Simulation summary

A randomly mixed alloy of (Lu0.35Sc0.65)2Si2O7 [C2/m] was studied in r2SCAN, where its volume equals 12 Å³/atom.
Within r2SCAN, tetragonal GaCrTaO6 [P4_2nm] is found to have a volume of 10 Å³/atom.
Within r2SCAN, B2 TiRu is found to have a volume of 14 Å³/atom. In experiments on TiRu (Pm-3m), the volume is 14.42 Å³/atom (diffraction).
Within r2SCAN+rVV10, rhombohedral Bi2GeS4 [R-3m] is found to have a volume of 24 Å³/atom.
A randomly mixed alloy of Ni0.125Mg0.875O [Fm-3m] was studied in r2SCAN+U, where its volume equals 9 Å³/atom.
orthorhombic silicon disulfide was studied in r2SCAN+rVV10, where its volume equals 24 Å³/atom. When it is measured, the volume is 24.65 Å³/atom (diffraction).
monoclinic CuMg2V2O8 [P2_1/c] was studied in r2SCAN, where its volume equals 11 Å³/atom.
Within r2SCAN, tetragonal Sc5SiS4 [I4/m] is found to have a volume of 18 Å³/atom.
A randomly mixed alloy of Hf0.625Zr0.375O2 [Pbca] was studied in r2SCAN, where its volume equals 11 Å³/atom.
LaLuO3 [Pnma] was studied in r2SCAN, where its volume equals 15 Å³/atom.
A randomly mixed alloy of Fe0.5In0.5PO4 [Cmcm] was studied in r2SCAN+U, where its volume equals 12 Å³/atom.
A randomly mixed alloy of Zr0.63Te0.37Se2 [P-3m1] was studied in r2SCAN+rVV10, where its volume equals 27 Å³/atom.
Ti2InN MAX phase was studied in r2SCAN, where its volume equals 14 Å³/atom.
A random alloy of CuAl0.1Sc0.9O2 [P63/mmc] was studied in r2SCAN, where its volume equals 12 Å³/atom.
monoclinic NiSe2I [C2/m] was studied in r2SCAN+rVV10, where its volume equals 26 Å³/atom.
Within r2SCAN+rVV10, ThH2I2 [R-3m] is found to have a volume of 24 Å³/atom.